{"formula": "AgAl", "sg": "P4/mmm, no. 123", "xc": "GGA-PBEsol", "electronic DOS in a window of about ±0.4 eV centered on the Fermi energy [states/eV per atom]": 0.363}
{"formula": "Ga₃In₃S₂Se₄", "sg": "Cm, no. 8", "case": "two-dimensional (2D) nanosheet, 1L", "xc": "PBEsol+D3(BJ)", "remark": "doubtful", "electron affinity (EA) [eV]": 4.09}
{"formula": "Cl₅IMg₃", "sg": "P31m, no. 157", "case": "neutral Cuᵢ, 27-atom supercell, referenced to the pure elements", "xc": "LDA", "remark": "doubtful: it includes the strain energy of another functional's geometry", "E_f [eV]": 3.54}
{"formula": "AlO₃Y", "sg": "R-3c, no. 167", "case": "(11-20) surface plane, film 5.3 angstroms in thickness", "xc": "r²SCAN", "electron affinity (EA) [eV]": 1.95}
{"formula": "Hf2TiWSi8", "sg": "C222", "case": "neutral C interstitial, 24-atom cell, from the pure elements", "xc": "PET-OMAD-S (machine-learned potential)", "E_f [eV]": 2.41}
{"formula": "Ca4Bi2S", "sg": "Fmmm", "xc": "HSE06+D3(BJ)", "calculated E_g [eV]": 1.16}
{"formula": "GeSi3O8", "sg": "C2", "case": "neutral Ge-on-Si antisite (site 1 of 2), 24-atom cell, from the pure elements", "xc": "PET-OMat-S (machine-learned potential)", "E_f [eV]": 3.69}
{"formula": "SeTeW", "case": "As_Se in a sheet, 1/12 substitution", "xc": "MACE-MPA-0 (machine-learned potential)", "substitution energy E_sub [eV]": 0.64}
{"formula": "NiAs-type CrTe", "sg": "P63/mmc", "case": "(11-20) surface, 4.0 Å film", "xc": "PET-OMat-S (machine-learned potential)", "surface formation energy [J/m²]": 0.21}
{"formula": "Ba₂BiSb₂", "sg": "Immm, no. 71", "case": "(001) surface plane, film 5.0 angstroms in thickness", "xc": "MACE-MPA-0 (machine-learned potential)", "surface formation energy [J/m²]": 0.54}
{"formula": "MnBi2Se2Te2", "sg": "P1", "case": "neutral Mn-on-Bi antisite (site 2 of 2), 28-atom cell", "xc": "rVV10", "average displacement of first-nearest-neighbor atoms away from the defect site [Å]": -0.107, "maximum host-atom displacement Δr_max [Å]": 0.591}
{"formula": "phi-AgIn₂", "sg": "I4/mcm, no. 140", "case": "neutral V_In, 24-atom supercell", "xc": "GGA-PBE", "electronic DOS in a window of about ±0.4 eV centered on the Fermi energy [states/eV per atom]": 0.425}
{"formula": "rock-salt NTi", "sg": "Fm-3m, no. 225", "case": "(110) surface plane, film 9.0 angstroms in thickness", "xc": "GGA-PBEsol", "remark": "doubtful: it includes the strain energy of another functional's geometry", "surface formation energy [J/m²]": 2.91}
{"formula": "LaBi3", "case": "(111) film, about 9 Å thick, with Pb for the outermost Bi", "xc": "GGA-PBE", "calculated E_g [eV]": 0.00}
{"formula": "Bi₄GeSnTe₈", "sg": "Cm, no. 8", "case": "two-dimensional (2D) nanosheet, thickness of 2 layers", "xc": "PBE+D3", "calculated E_g [eV]": 0.00}
{"formula": "wurtzite GaP", "case": "(10-10) surface plane, film 9.9 angstroms in thickness", "xc": "HSE06@PBE", "calculated E_g [eV]": 2.09, "observed": "GaP (P63mc): band gap 2.19 eV (nanostructure, film, 10 K, photoluminescence excitation)"}
{"formula": "AgAu₃CuSn₃", "sg": "Pm, no. 6", "case": "Cd_Au (site 3 of 3), dopant: Cd, 16.7%", "xc": "r²SCAN", "electronic DOS in a window of about ±0.4 eV centered on the Fermi energy [states/eV per atom]": 0.370}
{"formula": "MnO", "case": "(001) film, about 11 Å thick, with Cu for the outermost Mn", "xc": "GGA-PBE", "electronic DOS in a window of about ±0.2 eV centered on the Fermi energy [states/eV per atom]": 0.401, "spin polarization near the Fermi level [%]": 48.39}
{"formula": "D023 ZrAl3", "sg": "I4/mmm", "case": "(100) surface, 6.0 Å film", "xc": "GGA-PBE", "electronic DOS in a window of about ±0.2 eV centered on the Fermi energy [states/eV per atom]": 0.691}
{"formula": "PPbSY", "sg": "P4/mmm, no. 123", "case": "(110) surface plane, film 8.7 angstroms in thickness", "xc": "rev-vdW-DF2", "electron affinity (EA) [eV]": 3.38}
{"formula": "Si3C5", "sg": "P-43m", "xc": "GFN1-xTB (tight binding)", "Voigt–Reuss–Hill shear modulus [GPa]": 172.0, "Young's modulus E in the Hill approximation [GPa]": 420.4, "ΔE_mix vs. Fd-3m Si and Fd-3m C [meV atom⁻¹]": 367.8, "Poisson's ratio from the Hill-averaged bulk and shear moduli": 0.222, "theoretical Vickers hardness (H_v, empirical model) [GPa]": 25.97, "speed of sound (longitudinal, polycrystalline) [km s⁻¹]": 12.46}
{"formula": "SiGe3", "sg": "P-4m2", "xc": "PBE0", "calculated E_g [eV]": 1.46}
{"formula": "Cu₅W", "sg": "P6₃22, no. 182", "case": "(10-10) surface plane, film 3.9 angstroms in thickness", "xc": "GGA-PBEsol", "surface formation energy [J/m²]": 2.07}
{"formula": "BrCs₂I", "sg": "P4/mmm, no. 123", "xc": "PBE+D4", "calculated E_g [eV]": 3.65}
{"formula": "AlIn₃", "sg": "Pm-3m, no. 221", "xc": "revPBE", "electronic DOS in a window of about ±0.4 eV centered on the Fermi energy [states/eV per atom]": 0.493}
{"formula": "MoN₂V", "sg": "P6₃/mmc, no. 194", "xc": "GGA-PBE", "electronic DOS in a window of about ±0.4 eV centered on the Fermi energy [states/eV per atom]": 0.306}
{"formula": "rutile O₂Ti", "case": "substitutional vanadium on the titanium site, 1/8 substitution", "xc": "AM05", "max. atomic spin moment m_s [μB]": 0.830}
{"formula": "BN", "sg": "P-6m2, no. 187", "case": "two-dimensional (2D) nanosheet, 1L", "xc": "GLLB-SC", "calculated lowest direct bandgap [eV]": 7.890, "observed": "BN (hexagonal (h-BN), P63/mmc): smallest direct gap 6.4 eV (film, 300 K, photocurrent spectroscopy)"}
{"formula": "Ge₂SSe", "sg": "Pmc2₁, no. 26", "case": "two-dimensional (2D) nanosheet, 1L", "xc": "rVV10", "mean NN distance [Å]": 2.499, "thickness d from the bottommost to the topmost atom [Å]": 2.532, "a-axis length [Å]": 3.881, "unit cell dimension b [Å]": 4.377}
{"formula": "Ge₃O₈Si", "sg": "C2/m, no. 12", "xc": "rigid-ion Morse (force field)", "bulk modulus B_0 [GPa]": 287}
{"formula": "HfSi₄Ti", "sg": "Amm2, no. 38", "xc": "PET-OMAD-S (machine-learned potential)", "remark": "without LO-TO splitting", "ω_max(Γ) [cm^-1]": 446}
{"formula": "Cs2LiVO4", "sg": "Cmc21", "xc": "GGA-PBE", "remark": "doubtful: it includes the strain energy of another functional's geometry", "enthalpy of formation [eV per atom]": -2.25}